1. (010)-oriented orthorhombic Ru$_{4}$CoNiAl$_{6}$ surface (Cmmm), 12.4 Å thick film: GGA-PBEsol surface energy 2.5 J/m²
2. rhombohedral MnZrO$_{3}$ (R3c): GGA-PBEsol (remark: not the ground state) computed band gap 1.5 eV
3. monoclinic Sc$_{4}$In$_{2}$Al$_{3}$GaN$_{10}$ (Cm): GGA-PBEsol density 5.576 g/cm³, mean distance to the nearest neighbour 2.150 Å, lattice constant a 25.27 Å, lattice constant b 3.091 Å, lattice constant c 5.352 Å, β of the conventional cell 94.06 °
4. alpha-titanous chloride, neutral vacancy on the Ti sublattice, 32 atoms/cell: PBE+D3(BJ) net spin moment of the cell 4 μB, largest spin moment on one atom 0.817 μB
5. cubic gallium(III) antimonide: DFT-LDA (remark: doubtful: it includes the strain energy of another functional's geometry) energy of formation -0.1 eV per atom [expt.: formation enthalpy = -41.9 kJ/mol]
6. rhombohedral Hf$_{2}$N$_{2}$ClBr (R3m): r2SCAN+rVV10 mean electron mass 0.90 electron masses
7. tetragonal Ba$_{2}$TaSnO$_{6}$ (P4/mmm), H incorporated on the O sublattice (next to 2 Ta), x_H = 16.7%: GGA-PBE density of states within about 0.4 eV of the Fermi level 0.206 states/eV per atom
8. Si3Ge (P-4m2): GFN1-xTB (tight binding) shear modulus (Hill average) 42.94 GPa, Young's modulus (Hill average) 109.5 GPa, energy of mixing from Si and Ge in the Fd-3m structure -71.56 meV/atom, Poisson's ratio (Hill average) 0.275, longitudinal speed of sound in a polycrystal 6.920 km/s, transverse speed of sound in a polycrystal 3.856 km/s